rhombohedral Sn<sub>2</sub>MgAs<sub>2</sub> (R-3m); DFT-PBEsol; energy of formation: -0.25 eV per atom
trigonal Al<sub>2</sub>TiBa<sub>3</sub>O<sub>9</sub> (P-3m1); TPSS; density of states within about 0.4 eV of the Fermi level: 0.707 states/eV per atom
cubic ordered ScAs<sub>0.75</sub>P<sub>0.25</sub> (Pm-3m); DFT-r2SCAN; lowest optical phonon at the zone centre (negative if imaginary): 114.8 cm⁻¹
cubic SnMn<sub>3</sub> (Fm-3m); BEEF-vdW (remark: not the ground state); volume: 14.6 Å³ per atom [experimental value: SnMn3 (P63/mmc): volume 15.77 Å³/atom (diffraction)]
monoclinic ordered Sc<sub>2</sub>Te<sub>0.75</sub>Se<sub>2.25</sub> (C2); DFT-PBEsol; volume: 24.5 Å³ per atom
rhombohedral NiCu<sub>3</sub>PdSc (R3m), +1.5% (0001) biaxial strain; DFT-r2SCAN; volume: 13.5 Å³ per atom
cubic SrGeBr<sub>6</sub> (Fm-3m); PBEsol+D3(BJ)-ATM (remark: doubtful: the gap is so narrow that the bands may be inverted); hole mass (harmonic mean over directions): 1.464 m_e
monoclinic InAgS<sub>2</sub>O<sub>8</sub> (C2/m); revTPSS (remark: doubtful: it includes the strain energy of another functional's geometry); energy of formation: -1.20 eV per atom